| formula | theory | result | expt. |
|---|---|---|---|
| euclase (BeAlSiO4(OH)) | PBE0 | volume 8.7 Å³ per atom | volume = 8.67 Å³/atom (diffraction) |
| isoferroplatinum (FePt3) | r2SCAN+D3 | spin moment of Fe 3.59 μB; spin moment of Pt 0.16 μB | ordered moment = 3.3 μB (for Fe, neutron diffraction) |